DFT results

When LiZrRhGe (F-43m) is calculated with DFT (LDA), the cell volume per atom is 14.5 Å³/atom. We ran DFT-PBEsol on U2Nb (P6/mmm) and found that its C13 is 72.78 GPa, its C33 is 341.5 GPa, its C44 is 107.8 GPa, its Poisson's ratio (Hill) is 0.213, its polycrystalline longitudinal sound velocity is 4.318 km/s and its aggregate shear-wave velocity VS is 2.607 km/s. We ran DFT (r2SCAN) on tetragonal Cu3AsS4 (I-42m) (pressure: 1.5 GPa) and found that its cell volume per atom is 17.8 Å³/atom. As measured, Cu3AsS4 (Pmn21) at ambient pressure has a volume of 18.46 Å³/atom (diffraction). We ran DFT-PBEsol on monoclinic V10NbW (C2/m) (C2/m-type ordering) and found that its electronic DOS in a window of about ±0.4 eV centered on the Fermi energy is 1.480 states/eV per atom. When GeHBr3 (P63) is calculated with MVS, the computed energy gap is 4.52 eV. When wurtzite indium monoarsenide (P6_3mc) (uniaxially strained by +1% along [0001]) is calculated with DFT-PBEsol, the computed energy gap is 0.00 eV. In the lab, InAs (wurtzite, P63mc) shows a band gap of 0.44 eV (nanostructure, 300 K, polarized photocurrent spectroscopy). We ran LAK on tetragonal CoPt7Si2 (I4/mmm) (remark: doubtful: it includes the strain energy of another functional's geometry) and found that its formation enthalpy is -0.53 eV atom⁻¹. We ran DFT-PBEsol on monoclinic Hf4InGa (C2/m) and found that its formation enthalpy is -0.26 eV atom⁻¹. When CuAg3Al3 (R3m) is calculated with PET-OMat-S (machine-learned potential), the cell volume per atom is 16.2 Å³/atom. We ran WC on tetragonal Ti4NbN4 (I4/m) and found that its electronic DOS in a window of about ±0.2 eV centered on the Fermi energy is 0.483 states/eV per atom. We ran PET-OMat-S (machine-learned potential) on tetragonal LaMnC2 (P4_1) and found that its Hill-averaged shear modulus GH is 58.41 GPa, its polycrystalline Young's modulus (Hill) is 153.5 GPa, its C11 is 203.2 GPa, its C12 is 109.2 GPa, its C13 is 91.98 GPa and its C33 is 249.1 GPa. We ran DFT-PBEsol on La2NiSb (Pnma) (+2% uniaxial strain along [001]) and found that its cell volume per atom is 26.7 Å³/atom. We ran rSCAN on trigonal BaCdCu2P2 (P-3m1) (remark: doubtful: it includes the strain energy of another functional's geometry) and found that its formation enthalpy is -0.47 eV atom⁻¹. When orthorhombic BaFePtP2 (F222) (uniaxially strained by -1.5% along [110]) is calculated with CHGNet 0.3.0 (machine-learned potential), the cell volume per atom is 19.9 Å³/atom. When cubic TiRhAgSn (F-43m) is calculated with LAK (remark: doubtful: the gap is so narrow that the bands may be crossed or inverted), the computed smallest direct gap is 0.975 eV. We ran MACE-MPA-0+D3(BJ) (machine-learned potential) on hydrogen bromide phase III ((001) plane strained biaxially by +1.2%) (remark: doubtful: it relaxed to a cell whose proportions differ from the given one's by over 8%) and found that its E_strained − E_unstrained is 0.125 meV per atom and its average in-plane stress (σxx + σyy)/2 (tensile > 0) is 0.072 GPa. We ran OFR2 on KAgCl3 (R-3c) (+1.6% biaxial strain in the (0001) plane, other dimensions held) and found that its electronic DOS in a window of about ±0.2 eV centered on the Fermi energy is 0.286 states/eV per atom. When Mg2CdHg3O6 (C2/m) is calculated with MACE-MPA-0 (machine-learned potential), the B0 is 87 GPa. When Lu2C2N4O (C2/c) (-1.5% biaxial strain in the (001) plane) is calculated with HSE12, the computed smallest direct gap is 5.545 eV. When tetragonal manganese distannide (I4/mcm) (uniaxially strained by +0.8% along [001]) is calculated with SCAN, the total magnetic moment per atom is 0.81 μB per atom. We ran PBEsol+DMFT on orthorhombic TaPt2Pd (Pmmn) ((001) plane strained biaxially by -1.6%) and found that its computed energy gap is 0.00 eV. We ran PET-OMat-S (machine-learned potential) on ZrVNi2Si4 (P4mm) and found that its B0 is 145 GPa. We ran DFT (r2SCAN) on orthorhombic Y2NiZn3 (Pmm2) and found that its cell volume per atom is 19.3 Å³/atom. We ran SevenNet-l3i5 (machine-learned potential) on rhombohedral Ba4HgPb2 (R-3m) (cell parameters taken from Sr4HgPb2) and found that its B0 is 38 GPa. When monoclinic chromium selenide bromide (C2/m) (cell parameters taken from CrTeBr) is calculated with hybrid DFT (HSE06), the maximum spin magnetic moment on a single atom is 3.268 Bohr magnetons. We ran CAM-B3LYP on cubic CaY2O4 (Fd-3m) and found that its computed energy gap is 8.92 eV. We ran DFT (r2SCAN) on trigonal RuNi2Al3 (P-3m1) and found that its electronic DOS in a window of about ±0.2 eV centered on the Fermi energy is 0.490 states/eV per atom. We ran r2SCAN+D3(BJ) on trigonal AgGaP2Se6 (P-31c) ((0001) plane strained biaxially by +1%) and found that its E_strained − E_unstrained is 1.808 meV per atom and its average in-plane stress (σxx + σyy)/2 (tensile > 0) is 1.284 GPa. When tetragonal tungstia (P4/ncc) (uniaxially strained by +0.75% along [001]) is calculated with hybrid DFT (HSE06) (remark: doubtful), the reflectivity R(λ = 589 nm) is 20.84 % and the extinction coefficient k at 589 nm is 0.000. When monoclinic copper aluminium ditelluride (Pm) is calculated with TASK, the hole conductivity effective mass (directional harmonic mean) is 0.389 m0. When ScAl3BN5 (Cm) is calculated with v2-sregTM, the hole conductivity effective mass (directional harmonic mean) is 1.657 m0. We ran DFT (LDA) on orthorhombic In3GaAs2Sb2 (Pmm2) and found that its B0 is 54 GPa.